Within DFT (PBEsol), Ag5Si2 [P-1] is found to have a D_calc of 8.794 g/cm^3, an average nearest-neighbor distance of 2.725 Å, a lattice constant a of 4.856 Å, a unit-cell parameter b of 4.877 Å, a unit cell dimension c of 5.019 Å and an average nearest-neighbor distance at the 12-coordinate Si site of 2.821 Å. Within DFT (PBEsol), Sm2BiO2 [I4/mmm] is found to have a D_calc of 8.553 g/cm^3, an average nearest-neighbor distance of 2.526 Å, a lattice constant a of 3.905 Å, a unit cell dimension c of 13.79 Å and an average nearest-neighbor distance at the 4-coordinate Sm site of 2.257 Å. Measurements on it find a = 3.953 Å (powder). Co2Pt2Rh3 [R3m] was studied in DFT (PBEsol), where its D_calc equals 14.61 g/cm^3, its average nearest-neighbor distance equals 2.589 Å, its lattice constant a equals 2.668 Å, its unit cell dimension c equals 45.20 Å and its average nearest-neighbor distance at the 12-coordinate Rh site equals 2.662 Å. NaLuRhSb [P-42m] was studied in DFT (r2SCAN), where its D_calc equals 8.472 g/cm^3, its average nearest-neighbor distance equals 2.915 Å, its lattice constant a equals 6.197 Å and its unit cell dimension c equals 8.630 Å. PtPd4Cu3 [Pmmm] was studied in DFT (r2SCAN), where its D_calc equals 12.22 g/cm^3, its average nearest-neighbor distance equals 2.647 Å, its lattice constant a equals 3.714 Å, its unit-cell parameter b equals 3.883 Å, its unit cell dimension c equals 7.648 Å and its average nearest-neighbor distance at the 12-coordinate Pd site equals 2.693 Å. Within DFT (r2SCAN), CoPt3Pd4 [C2/m] is found to have a D_calc of 15.09 g/cm^3, an average nearest-neighbor distance of 2.701 Å, a lattice constant a of 18.09 Å, a unit-cell parameter b of 2.756 Å, a unit cell dimension c of 4.739 Å and a conventional unit cell angle β of 94.79 °. Within DFT (PBEsol), Rb2PdS2 [Cmc21] is found to have a D_calc of 4.282 g/cm^3, an average nearest-neighbor distance of 2.731 Å, a lattice constant a of 3.643 Å, a unit-cell parameter b of 11.96 Å, a unit cell dimension c of 12.16 Å and an average distance from the Rb site to its first coordination shell of 3.399 Å. rutile-type CuF2 [P42/mnm] was studied in DFT (r2SCAN) (remark: not the ground state), where its D_calc equals 5.043 g/cm^3, its average nearest-neighbor distance equals 1.876 Å, its lattice constant a equals 4.514 Å, its unit cell dimension c equals 3.282 Å and its average nearest-neighbor distance at the 6-coordinate Cu site equals 2.028 Å. Experimentally, CuF2 (P21/c) has a density of 4.85 g/cm³. Sc6SnGeSe4 [C2/m] was studied in DFT (r2SCAN), where its D_calc equals 5.004 g/cm^3, its average nearest-neighbor distance equals 2.734 Å, its lattice constant a equals 20.50 Å, its unit-cell parameter b equals 3.910 Å, its unit cell dimension c equals 6.815 Å and its conventional unit cell angle β equals 109.3 °. SnCd2S2Se [I4mm] was studied in DFT (PBEsol), where its D_calc equals 6.153 g/cm^3, its average nearest-neighbor distance equals 2.723 Å, its lattice constant a equals 3.962 Å, its unit cell dimension c equals 16.73 Å and its average nearest-neighbor distance at the 6-coordinate Sn site equals 2.815 Å. Within hybrid DFT (HSE06), SrAuSe2 [C2/m] is found to have a D_calc of 6.539 g/cm^3, an average nearest-neighbor distance of 2.629 Å, a lattice constant a of 8.385 Å, a unit-cell parameter b of 12.01 Å, a unit cell dimension c of 4.466 Å and a conventional unit cell angle β of 90.59 °. Within DFT (PBEsol), ordered Ba0.5Sr0.5Cd2O3 [C2/m] is found to have a D_calc of 7.273 g/cm^3, an average nearest-neighbor distance of 2.394 Å, a lattice constant a of 17.56 Å, a unit-cell parameter b of 3.500 Å, a unit cell dimension c of 6.098 Å and a conventional unit cell angle β of 110.1 °. Within DFT (r2SCAN), La4PTe2Se [P2/m] is found to have a D_calc of 6.139 g/cm^3, an average nearest-neighbor distance of 3.056 Å, a lattice constant a of 7.635 Å, a unit-cell parameter b of 4.400 Å, a unit cell dimension c of 7.833 Å and a conventional unit cell angle β of 108.9 °. MoRuCo [P63/mmc] was studied in DFT (r2SCAN), where its D_calc equals 10.88 g/cm^3, its average nearest-neighbor distance equals 2.470 Å, its lattice constant a equals 4.154 Å, its unit cell dimension c equals 5.229 Å and its average nearest-neighbor distance at the 11-coordinate Mo site equals 2.619 Å. Nd2FeIrO6 [P4/mmm] was studied in DFT (PBEsol), where its D_calc equals 8.996 g/cm^3, its average nearest-neighbor distance equals 2.075 Å, its lattice constant a equals 3.881 Å, its unit cell dimension c equals 7.751 Å and its average nearest-neighbor distance at the 6-coordinate Ir site equals 1.952 Å. Within DFT (PBEsol), Pt3Cu5 [P4mm] is found to have a D_calc of 14.54 g/cm^3, an average nearest-neighbor distance of 2.543 Å, a lattice constant a of 3.804 Å, a unit cell dimension c of 7.125 Å and an average nearest-neighbor distance at the 12-coordinate Pt site of 2.679 Å. RbKNaAs [P63mc] was studied in DFT (r2SCAN), where its D_calc equals 2.705 g/cm^3, its average nearest-neighbor distance equals 3.327 Å, its lattice constant a equals 5.371 Å, its unit cell dimension c equals 10.94 Å and its average nearest-neighbor distance at the 3-coordinate As site equals 3.101 Å. Within DFT (PBEsol), Sc3CoAg2 [P4/mmm] is found to have a D_calc of 6.389 g/cm^3, an average nearest-neighbor distance of 2.813 Å, a lattice constant a of 3.189 Å, a unit cell dimension c of 10.47 Å and an average nearest-neighbor distance at the 14-coordinate Ag site of 3.092 Å. Ba4Sr3MgSn4 [Pm] was studied in hybrid DFT (HSE06), where its D_calc equals 4.605 g/cm^3, its average nearest-neighbor distance equals 3.390 Å, its lattice constant a equals 8.853 Å, its unit-cell parameter b equals 5.347 Å, its unit cell dimension c equals 9.993 Å and its conventional unit cell angle β equals 91.55 °. Mg2CdSnSe4 [Fmmm] was studied in DFT (r2SCAN), where its D_calc equals 5.382 g/cm^3, its average nearest-neighbor distance equals 2.781 Å, its lattice constant a equals 7.974 Å, its unit-cell parameter b equals 11.46 Å and its unit cell dimension c equals 16.09 Å. BaCu2O2 [I41/amd] was studied in hybrid DFT (HSE06), where its D_calc equals 5.910 g/cm^3, its average nearest-neighbor distance equals 1.997 Å, its lattice constant a equals 5.754 Å and its average nearest-neighbor distance at the 6-coordinate Ba site equals 2.794 Å. Experimentally, it has a = 5.722, c = 10.064 Å (diffraction). C3Br5AuClN [P21/m] was studied in HSE06+D3 (remark: doubtful: the cell's symmetry or starting geometry may have kept it from a lower structure), where its D_calc equals 3.864 g/cm^3, its lattice constant a equals 6.664 Å, its unit-cell parameter b equals 9.906 Å, its unit cell dimension c equals 9.072 Å and its conventional unit cell angle β equals 101.8 °. Within DFT (PBEsol), MgBeSe2 [P3m1] is found to have a D_calc of 3.723 g/cm^3, an average nearest-neighbor distance of 2.312 Å, a lattice constant a of 3.879 Å, a unit cell dimension c of 6.546 Å and an average nearest-neighbor distance at the 4-coordinate Be site of 2.308 Å. Within DFT (PBEsol), Cs2CeI6 [Fm-3m] is found to have a D_calc of 4.788 g/cm^3, an average nearest-neighbor distance of 3.247 Å, a lattice constant a of 11.74 Å and an average nearest-neighbor distance at the 6-coordinate Ce site of 2.988 Å.